Calculated properties

crystal; space group; method; remark; result; measured
Co3SeS5; Pmn21; r2SCAN meta-GGA; -; "largest atomic moment 1.08 μB; magnetisation 0.26 T; size of the spin polarisation at Fermi level 100 %; lead of parallel spins over the best other order 40 meV per magnetic atom"; -
orthorhombic SnMnFe2; No. 63; DFT (PBE); -; "largest atomic moment 2.74 μB; magnetisation 1.46 T; size of the spin polarisation at Fermi level 9 %; lead of parallel spins over the best other order 47 meV per magnetic atom"; SnMnFe2 (P63/mmc): saturation moment per atom 1.468 μB (polycrystal, 10 K)
CaNi4Cu; P-6m2; DFT (PBEsol); -; "largest atomic moment 0.43 μB; magnetisation 0.21 T; size of the spin polarisation at Fermi level 47 %; lead of parallel spins over the best other order 10 meV per magnetic atom"; -
hexagonal Ir3NiSr2; No. 194; r2SCAN meta-GGA; -; "largest atomic moment 0.71 μB; magnetisation 0.20 T; size of the spin polarisation at Fermi level 29 %; lead of parallel spins over the best other order 0.9 meV per magnetic atom"; -
tetragonal CuMn; No. 129; r2SCAN+rVV10; -; "largest atomic moment 3.73 μB; magnetisation 0.02 T; size of the spin polarisation at Fermi level 3 %; lead of parallel spins over the best other order -153.2 meV per magnetic atom"; -
Mn2ON; Cm; r2SCAN+rVV10; -; "largest atomic moment 3.66 μB; magnetisation 0.00 T; size of the spin polarisation at Fermi level 0.0 %; lead of parallel spins over the best other order -177.7 meV per magnetic atom"; -
MnSbF8; C2/c; r2SCAN+U; the magnetic order is undecided; "largest atomic moment 3.15 μB; magnetisation 0.00 T; lead of parallel spins over the best other order 0.0 meV per magnetic atom"; -
VSO4·H2O; C2/c; r2SCAN meta-GGA; the magnetic order is undecided; "largest atomic moment 2.26 μB; magnetisation 0.38 T; lead of parallel spins over the best other order 0.0 meV per magnetic atom"; -
tetragonal CoRb4S4; No. 114; r2SCAN meta-GGA; -; "largest atomic moment 2.75 μB; magnetisation 0.00 T; lead of parallel spins over the best other order -11 meV per magnetic atom"; -
C15 YFe2; Fd-3m; DFT (PBE); -; "largest atomic moment 1.95 μB; magnetisation 0.77 T; size of the spin polarisation at Fermi level 1 %; lead of parallel spins over the best other order 85 meV per magnetic atom"; ordered moment 1.77 μB (MgCu2 type, for Fe), saturation moment per atom 1 μB (10 K, saturation magnetisation)
LiCrTe2; P-3m1; r2SCAN+rVV10; -; "largest atomic moment 3.18 μB; magnetisation 0.00 T; lead of parallel spins over the best other order -4 meV per magnetic atom"; ordered moment 3.09 μB (for Cr, 1.8 K, neutron powder diffraction)
cubic PdCoRb2F6; No. 225; r2SCAN+U; -; "largest atomic moment 2.68 μB; magnetisation 0.39 T"; -
monoclinic Co2P3O10; No. 4; r2SCAN+U; -; "largest atomic moment 2.98 μB; magnetisation 0.00 T; lead of parallel spins over the best other order -7 meV per magnetic atom"; -
cubic CoFeLiGe; No. 216; r2SCAN meta-GGA; -; "largest atomic moment 2.99 μB; magnetisation 1.00 T; size of the spin polarisation at Fermi level 100 %; lead of parallel spins over the best other order 130 meV per magnetic atom"; -
tetragonal BeFe2B2; No. 127; DFT (PBE); -; "largest atomic moment 1.01 μB; magnetisation 0.60 T; size of the spin polarisation at Fermi level 91 %; lead of parallel spins over the best other order 32 meV per magnetic atom"; -
monoclinic ReNiBiO6; No. 4; r2SCAN+U; -; "largest atomic moment 1.67 μB; magnetisation 0.00 T; lead of parallel spins over the best other order -9 meV per magnetic atom"; -